| formula | symmetry | case | functional | remark | calculated band gap [eV] | lab value |
|---|---|---|---|---|---|---|
| Y2O2ClBr | P4mm | - | DFT (r2SCAN) | - | 5.30 | - |
| Lu3YO6 | P3m1 | at the lattice parameters of La3YO6 | DD-r²SCANH | - | 5.50 | - |
| Sn3S2Se4 | P-3m1 | - | hybrid DFT (HSE06) | - | 1.35 | - |
| Sr2CdO3 | Immm | - | r²SCAN0 | - | 4.41 | - |
| Cs3Ta2NbO9 | Cmmm | - | hybrid DFT (HSE06) | - | 2.85 | - |
| HgP2 | P63/mmc | under 4 GPa pressure | DFT (LDA) | doubtful: it relaxed to a cell whose proportions differ from the given one's by over 8% | 0.00 | - |
| Na2HOBr | P21/m | - | AM05 | - | 3.62 | - |
| fergusonite LaNbO4 | C2/c | - | DD-PBE0 | - | 5.88 | band gap = 4.35 eV (monoclinic fergusonite, powder, UV-vis diffuse reflectance) |
| WMoSi2C4 | P3m1 | -1% uniaxial strain along [0001] | WC | - | 0.00 | - |
| BeSe | P42/mnm | - | RS-DDH | - | 3.98 | BeSe (adamantine, F-43m): band gap = 4.3 eV (300 K) |
| NbAuLi | Cmme | under 6 GPa pressure | HISS | - | 0.00 | - |
| SO2 | C2/c | - | HSE06+D3(BJ) | doubtful: it relaxed to a cell whose proportions differ from the given one's by over 8% | 4.30 | - |
| 3R-WS2 | - | -1.2% strain applied along the [1-100] axis | HSE06+D3(BJ) | - | 1.61 | unstrained WS2 (3R, R3m): optical gap = 2.07 eV |
| Nb2WMo | P4mm | - | WC | - | 0.00 | - |
| BaRuNiAs2 | I-4m2 | - | PBEsol+DMFT | - | 0.00 | - |
| Ni4Sn5Ge3 | P-43m | +2.4% [001] uniaxial strain, lateral dimensions fixed | DFT (LDA) | - | 0.00 | - |